First-principles data

HSE06 hybrid DFT gives the (001) face of hafnium titanate (HfTiO₄) (C2/m) (thickness t = 12.9 Å) a theoretical band gap of 4.81 eV. In experiments on HfTiO4 (orthorhombic, Pbcn), the optical gap is 3.42 eV (film, as deposited, indirect allowed transition, XPS Hf:Ti 0.48:0.52, optical absorption).
HSE06 hybrid DFT predicts that a (010)-oriented N₂OSiTi surface (Cc) (thickness t = 5.8 Å) has a theoretical band gap of 3.14 eV.
WC predicts that Mg₃Se₄Zn (P-43m) has a theoretical band gap of 2.04 eV.
r²SCANh gives CGeSi₁₀ (Cm) a theoretical band gap of 0.61 eV.
GLLB-SC predicts that a 2D sheet of CdI2-type hafnium(IV) sulfide (2-layer) has a theoretical band gap of 2.21 eV. When HfS2 (P-3m1) is measured, the band gap is 2.06 eV (an indirect gap, at 20 K, by optical transmittance and thermoreflectance, on a single crystal).
DFT-LDA predicts that a (11-20)-oriented Cd₅S₃Se₂ surface (R3m) (thickness t = 8.4 Å) has a theoretical band gap of 1.44 eV.
DFT (PBEsol) predicts that Ga₄In₃N₈Sc (P1) has a theoretical band gap of 1.03 eV.
HSE06@PBE gives the (100) surface of GaAl2Sb2As (Imm2) (4.3 Å film) a theoretical band gap of 2.17 eV.
HSE06 hybrid DFT gives HfZrSiGeO8 (I-4m2) a theoretical band gap of 6.43 eV.
HSE06@PBE predicts that a 2D sheet of PdPtS₂Se₂ (Pc) (2-layer) has a theoretical band gap of 1.69 eV.
SCAN predicts that Al₃As₄Ga (Pm) has a theoretical band gap of 1.52 eV. In the lab, Ga0.25Al0.75As (alloy, F-43m) shows a band gap of 2.0 eV (300 K, indirect, Schottky barrier photoresponse).
DFT (PBEsol) predicts that the (100) surface of Ga2AlP3 (I-4m2) (3.9 Å film) has a theoretical band gap of 1.93 eV.
revPBE+D3(BJ) gives BiSbTe₃ (P2/m) (remark: doubtful: the gap is so narrow that the bands may be crossed or inverted) a theoretical band gap of 0.09 eV.
DFT (PBEsol) predicts that anti-NiAs-type rhodium monoboride has a theoretical band gap of 0.00 eV.
DFT-LDA predicts that a (100)-oriented O₄TiV surface (Cmmm) (thickness t = 9.6 Å) has a theoretical band gap of 0.00 eV.
PW91 predicts that a (100)-oriented AuGe₂Ru surface (Pmn2₁) (thickness t = 5.5 Å) has a theoretical band gap of 0.00 eV.